DFT results

| formula | space group | system | lab value | functional | remark | static k value |
|---|---|---|---|---|---|---|
| rutile tin dioxide | - | - | static permittivity 14 (cassiterite, natural mineral grains) | DFT (PBEsol) | doubtful | 12.3 |
| LiC | Immm | +1.2% biaxial strain in the (001) plane | - | DFT (PBEsol) | - | 6.3 |
| phenacite-type germanium nitride | - | initial structure: P63 | Ge3N4 (phase not stated): static permittivity 6.5 (film) | DFT (PBEsol) | - | 10.2 |
| alpha-quartz silica | #152 | +2% [0001] uniaxial strain, lateral dimensions fixed | unstrained SiO2 (quartz, P3121): static permittivity 4.5 (approximate) | DFT (PBEsol) | - | 4.6 |
| SnGe3O8 | #65 | -3% strain applied along the [001] axis | - | DFT (PBE) | doubtful | 17.6 |
| GaIn2LuO6 | #187 | - | - | DFT (PBE) | - | 18.7 |
| lithium indium oxide | #141 | - | - | DFT (PBEsol) | - | 23.1 |
| Ga7P5As2 | #160 | - | - | DFT (PBE) | doubtful | 14.1 |
| wurtzite aluminum antimonide | #186 | - | AlSb (F-43m): static permittivity 11 (300 K) | DFT (PBEsol) | doubtful | 13.0 |
| SnSi2O6 | #5 | using the GeSi2O6 cell parameters | - | DFT (PBE) | - | 6.0 |
| zinc-blende boron phosphide | - | ε_biax = -1.2% in the (110) plane | unstrained BP (F-43m): static permittivity 11 | DFT (PBEsol) | - | 9.5 |
| Pt2Ti2GeSi | #115 | biaxially strained by +1.5% in the (001) plane, cell otherwise fixed | - | DFT (PBEsol) | doubtful | 24.4 |
| GaYN2 | #156 | - | - | DFT (LDA) | doubtful | 13.7 |
| Al2PAs | #160 | biaxially strained by +4.5% in the (0001) plane, cell otherwise fixed | - | DFT (PBEsol) | - | 12.0 |
| tetragonal zirconia | - | - | static permittivity 26 (tetragonal, ceramic, 298 K, at 100 kHz) | DFT (PBEsol) | - | 50.0 |
| WMoSe4 | Pmma | - | - | PBE+D3(BJ) | doubtful | 14.0 |
| beta-silicon nitride | - | +2.4% strain applied along the [1-100] axis | unstrained Si3N4 (P63/m): static permittivity 7.9 (ceramic, hot-pressed, at 10 GHz) | DFT (PBE) | - | 8.3 |
| BiTeCl | P63mc | +1.6% biaxial strain in the (0001) plane | - | PBE+D3(BJ) | doubtful | 25.5 |
| body-centered tetragonal zinc oxide | - | +2% strain applied along the [001] axis | unstrained ZnO (P63mc): static permittivity 9 (300 K, bulk) | DFT (PBE) | doubtful | 10.5 |
| hafnium silicate | #216 | using the TiSiO4 cell parameters | unstrained HfSiO4 (amorphous): static permittivity 15 | DFT (PBEsol) | - | 3.9 |
| Zn2SSe | #115 | ε_biax = -0.75% in the (110) plane | - | DFT (PBE) | - | 10.0 |
| HfO2 | P42/nmc | at 8 GPa | HfO2 (phase not stated) at ambient pressure: static permittivity 21 (approximate value) | DFT (PBEsol) | doubtful | 35.3 |
| orthorhombic perovskite potassium niobate | - | -1% strain applied along the [100] axis | unstrained KNbO3 (perovskite, Amm2): static permittivity 700 (298 K) | DFT (PBE) | - | 42.6 |
| copper aluminum oxide | #194 | using the CuGaO2 cell parameters | unstrained CuAlO2 (R-3m): static permittivity 9.3 (single crystal, in the basal plane, infrared reflectance and fringe fit) | DFT (PBEsol) | - | 10.1 |